DFT results

compound	symmetry	system	method	remark	volume per atom [Å³ per atom]	observed
BAlSbAs	Pm	(1,1) superlattice	DFT-PBEsol	-	20.5	-
MoReS2Te2	Cm	-	PBE+D3(BJ)	-	20.0	-
wurtzite GaN	P63mc	-	DFT-PBE	-	11.8	volume 11.52 Å³/atom (diffraction)
CsKSn2P2	P3m1	1 + 1 superlattice	DFT-PBEsol	-	30.6	-
TiAl	P-3m1	(2,2) superlattice	EAM (force field)	doubtful: it relaxed to a cell whose proportions differ from the given one's by over 8%	17.0	-
HfTiO4	Cmmm	(1,1) superlattice	MACE-MPA-0 (machine-learned potential)	-	11.7	-
Mg2ZnCdO4	P-4m2	(1,1) superlattice	MACE-MPA-0 (machine-learned potential)	-	13.3	-
LiBiTe2	I41/amd	-	AM05	-	29.8	-
rock salt LiCl	Fm-3m	-	revPBE+D3(BJ)	-	15.8	volume 17.00 Å³/atom (diffraction)
Zn4SSeTe2	P4mm	-	DFT (LDA)	doubtful: it relaxed to a cell whose proportions differ from the given one's by over 8%	20.0	-
AlGaN2	P-4m2	(2,2) superlattice	DFT (r2SCAN)	-	10.9	-
anatase HfO2	I41/amd	-	PET-OMat-S (machine-learned potential)	-	14.1	HfO2 (P21/c): volume 11.53 Å³/atom (diffraction)
IrPtCo2Si4	Pm	(1,1) superlattice	MACE-MPA-0 (machine-learned potential)	-	13.3	-
Si4C2SnGe	Pm	(1,1) superlattice	DFT-PBE	-	17.0	-
PdPtBiSn	P3m1	(3,3) superlattice	DFT-PBE	-	22.1	-
CsAuO	Cmcm	-	DFT (r2SCAN)	-	30.8	CsAuO (I4/mmm): volume 26.54 Å³/atom (diffraction)